Simulation summary

We ran PBEsol on monoclinic AuAsP2Se7 in C2 and found that its calculated min. direct gap is 0.685 eV.

When rhombohedral Ga2NP in R3m is calculated with SevenNet-0 (machine-learned potential), the formation enthalpy is -0.15 eV per atom.

When tetragonal Pb3Sn2Se2Te3 in I4mm (+3% uniaxial strain along [110]) is calculated with PBE, the a-axis lattice constant is 4.572 Å, the lattice constant c is 32.02 Å, the crystal density is 6.949 g/cm3, the average nearest-neighbour interatomic distance is 3.037 Å, the distance from tin to the closest atom in its first coordination shell is 3.042 Å and the longest Sn bond length in the first coordination shell is 3.344 Å.

When orthorhombic HfZrNb2O8 in Pmm2 (+2.25% biaxial strain in the (001) plane) is calculated with MACE-MPA-0 (machine-learned potential), the strain energy is 18.39 meV atom⁻¹ and the mean in-plane stress (negative in compression) is 11.40 GPa.

We ran PBEsol on Ga2AlP2As in P3m1 (at 2 GPa) and found that its a-axis lattice constant is 3.871 Å, its lattice constant c is 9.492 Å, its crystal density is 4.089 g/cm3, its average nearest-neighbour interatomic distance is 2.355 Å, its distance from arsenic to the closest atom in its first coordination shell is 2.398 Å and its longest As bond length in the first coordination shell is 2.428 Å.

We ran PET-OMat-S (machine-learned potential) on L12 Cu3Au in Pm-3m and found that its formation enthalpy is -0.05 eV per atom. Experimentally, it has a formation enthalpy of -29 kJ/mol (320 K).

We ran LDA on tetragonal CdSnO2 in P4mm and found that its hole conductivity effective mass (directional harmonic mean) is 0.753 m₀.

We ran bond-order (force field) on hexagonal cadmium(II) telluride in P6_3mc (+1% uniaxial strain along [1-100]) and found that its average volume per atom is 34.2 Å³/atom. Experimentally, unstrained CdTe (F-43m) has a volume of 34.01 Å³/atom (diffraction).

We ran PBE+D3(BJ) on beta-antimony tritelluride (at 0.5 GPa) and found that its longest Sb bond length in the first coordination shell is 3.269 Å and its ΔV/V0 is -1.501 %.

When trigonal Mo3ReS6Se2 in P3m1 is calculated with PBE+D3(BJ), the average volume per atom is 17.8 Å³/atom.

We ran MACE-MPA-0 (machine-learned potential) on orthorhombic manganese monosulfide (MnS) in Cmc2_1 (-1.5% uniaxial strain along [100]) and found that its strain energy is 0.398 meV atom⁻¹ and its uniaxial tensile stress (negative in compression) is -0.368 GPa.

When rhombohedral InGa4As2Sb3 in R3m (+2% biaxial strain in the (0001) plane) is calculated with PET-OMat-S (machine-learned potential), the average volume per atom is 29.6 Å³/atom.